Computed values

* Ca2Co2AgAuGe4 (C222): r2SCAN meta-GGA (remark: not the ground state) net spin moment 0.3 μB/atom
* Zn3Ga2Se6 (R3), +2% uniaxial strain along [0001]: SG4 volume per atom 24 Å^3/atom
* WTiCN (R3m), at 7.5 GPa: HSE06 hybrid DFT volume per atom 10 Å^3/atom
* MnIn (P6/mmm): DFT (PBEsol) (remark: without LO-TO splitting) highest optical phonon frequency at Γ 251 cm^-1
* SnNb2O6 (C2/c), under biaxial strain of -3% in the (001) plane: DFT (PBEsol) volume per atom 12 Å^3/atom; vs lab value: unstrained SnNb2O6 (C2/c): volume 12.87 Å³/atom (diffraction)
* Ag4IrCu (I422): r2SCAN meta-GGA bulk resistivity × MFP, c direction 19.05 10⁻¹⁶ Ω m²
* Hg3SnSeTe3 (P4/mmm): HSEsol density of states N(E) averaged over approximately E_F ± 0.2 eV 0.290 states/eV per atom
* Zr2Sb (P4/nmm): DFT (PBEsol) volume per atom 22 Å^3/atom
* VCl3 (R-3c): HSE06 hybrid DFT net spin moment 0.5 μB/atom
* Na3HF2 (Immm), uniaxial [001] strain of +1.6%: N12-SX calculated bandgap energy 5.9 eV
* YAg2Zn2 (I4/mmm), under biaxial strain of -2.4% in the (110) plane: HSEsol calculated bandgap energy 0.0 eV
* Ta3ZrN4 (P-6m2): r2SCAN meta-GGA crystallographic density D_x 12.90 g/cm³, mean nearest-neighbor separation 2.225 angstrom, lattice parameter along the a axis 2.974 angstrom, unit-cell parameter c 11.60 angstrom, mean bond length between the Zr site and its 6 nearest neighbours 2.317 angstrom
* ScTiAu2 (Pmma): rMS-RPBEl net spin moment 0.2 μB/atom
* ZrCuZn2 (F-43m): vdW-DF3-opt1 volume per atom 15 Å^3/atom
* KIBr2 (R-3m): HSE06 hybrid DFT calculated E_g (direct) 3.225 eV, harmonic mean of the directional hole effective masses 1.415 m_0, second-order elastic constant C11 9.64 GPa, second-order elastic constant C12 11.61 GPa, second-order elastic constant C13 5.82 GPa, second-order elastic constant C33 10.20 GPa
* MgY2Rh (P4/mmm): r2SCAN meta-GGA density of states N(E) averaged over approximately E_F ± 0.2 eV 0.758 states/eV per atom, Drude plasma energy ħω_p averaged over directions 4.452 eV, free-carrier plasma energy in the ab plane 4.752 eV, c-axis Drude plasma frequency 3.780 eV, bulk resistivity × MFP, directional mean 13.08 10⁻¹⁶ Ω m², in-plane ρλ product 12.08 10⁻¹⁶ Ω m²
* AlPO4 (Cmcm): r2SCAN+D4 volume per atom 10 Å^3/atom; vs lab value: AlPO4 (P3121): volume 12.86 Å³/atom (diffraction)
* Mg2In2S2Se3 (P-3m1): PET-OMat-S+D3(BJ) (machine-learned potential) (remark: without LO-TO splitting) highest optical phonon frequency at Γ 419 cm^-1
* ScPt2 (I4/mmm): r2SCAN meta-GGA (remark: doubtful) mean nearest-neighbor separation 2.770 angstrom
* ScNbCo4 (F-43m), under biaxial strain of +2% in the (110) plane: SCAN density of states N(E) averaged over approximately E_F ± 0.2 eV 1.276 states/eV per atom
* rhombohedral Al4C3, uniaxial [11-20] strain of +2%: PET-MAD-S 1.6 (machine-learned potential) volume per atom 12 Å^3/atom; vs lab value: unstrained Al4C3 (R-3m): volume 11.42 Å³/atom (diffraction)
* V3Ir5 (Amm2): HSE06 hybrid DFT density of states N(E) averaged over approximately E_F ± 0.2 eV 0.520 states/eV per atom, G_H 169.5 GPa, Young's modulus (Voigt–Reuss–Hill average) 435.0 GPa, Poisson's ratio (Hill) 0.283, longitudinal wave speed c_L in a polycrystal 5.721 km s⁻¹, transverse acoustic velocity v_T in polycrystalline form 3.147 km s⁻¹
* WTaGe2Si2 (Cm): DFT (PBEsol) enthalpy of formation -0.3 eV atom⁻¹
* Cs2HgGeS4 (C2), on the lattice of Cs2HgSnS4: TPSSh calculated E_g (direct) 2.813 eV
* CdZn4SeTe4 (R3m): PET-MAD-S 1.6 (machine-learned potential) lowest zone-center optical phonon frequency (negative if imaginary) 27.51 cm^-1
* pyrophyllite dehydroxylate (Al2Si4O11), uniaxial [010] strain of +0.75%: r2SCAN+D3(BJ) energy relative to the unstrained structure 0.377 meV/atom, applied uniaxial stress (σ > 0 for tension) 1.269 GPa
* Na3CdF6 (R3): DFT (PBEsol) second-order elastic constant C44 17.64 GPa, Poisson's ratio (Hill) 0.336, longitudinal wave speed c_L in a polycrystal 4.205 km s⁻¹, transverse acoustic velocity v_T in polycrystalline form 2.091 km s⁻¹, θ_D from elastic constants 288.2 K
* magnesite (MgCO3), uniaxial [1-100] strain of -3%: DFT (PBEsol) calculated bandgap energy 4.9 eV
* K (Im-3m), +2% biaxial strain in the (001) plane: AM05 volume per atom 75 Å^3/atom; vs lab value: unstrained K (Im-3m): volume 72.23 Å³/atom (78 K, diffraction)
* NaMgAsO4 (I-4): PET-OMat-S+D3(BJ) (machine-learned potential) K_0 47 GPa
* SnGeSi (P-3m1): DFT (PBEsol) volume per atom 25 Å^3/atom
* Sn2SiS2Se4 (P3m1): TASK calculated E_g (direct) 1.462 eV